DFT results

crystal	symmetry	case	method	remark	result	experiment
uranium(II) oxide	Fm$\bar{3}$m	-	optB86b-vdW	-	volume 14 Å³ per atom	volume = 14.89 Å³/atom (diffraction)
CrB-type PrNi	-	-	RPBE	-	volume 23 Å³ per atom	volume = 22.06 Å³/atom (diffraction)
ScCl3	R-3	-	r2SCAN+rVV10	-	lattice constant a 6.346 Å; lattice constant c 17.579 Å	a = 6.384, c = 17.78 Å (BiI3 type)
Bi2Hg3S2Cl8	C2/m	-	r2SCAN, corrected for spin-orbit coupling	-	energy of formation -0.8 eV per atom	-
vacancy-ordered double perovskite rubidium hexabromostannate(IV)	Fm$\bar{3}$m	r2SCAN+rVV10 optimized structure	QSGW	-	calculated least direct gap 4.29 eV	-
Ti4Ni2O	Fd-3m	-	HSE06+D3	-	lattice constant a 11.088 Å	a = 11.328 Å (X-ray and neutron powder diffraction)
LiCrGe$_{2}$O$_{6}$	P2$_{1}$/c	-	r2SCAN	-	lattice constant a 9.529 Å; lattice constant b 8.730 Å; lattice constant c 5.344 Å; cell angle β 103.01 degrees	a = 9.792, b = 8.715, c = 5.335 Å (monoclinic pyroxene, low-temperature, 2 K, neutron powder diffraction, on the paper's own axes)
NaCl-type potassium iodide	-	-	rev-vdW-DF2	-	isotropic shear modulus 6.78 GPa; isotropic Young's modulus 17.3 GPa; isotropic Poisson's ratio 0.277; elastic constant C11 33.3 GPa; elastic constant C12 2.7 GPa; elastic constant C13 2.7 GPa	shear modulus = 6.2 GPa (cubic), Young's modulus = 14 GPa, Poisson's ratio = 0.3, C11 = 27.1 GPa (ultrasonic pulse technique), C12 = 4.4 GPa (single crystal, 298 K)
NdAlO3	R-3c	-	B3LYP	4f levels left out	calculated band gap 6.2 eV	-
strontium zirconium trioxide	Pnma	-	PBE0	-	volume 14 Å³ per atom	volume = 13.79 Å³/atom (diffraction)
chalcopyrite silver thioaluminate	I$\bar{4}$2d	-	PBE	-	volume 22 Å³ per atom	volume = 20.80 Å³/atom (diffraction)
defect chalcopyrite cadmium indium telluride	-	-	vdW-DF-cx	-	lattice constant a 6.259 Å; lattice constant c 12.396 Å	a = 6.205, c = 12.401 Å (X-ray diffraction)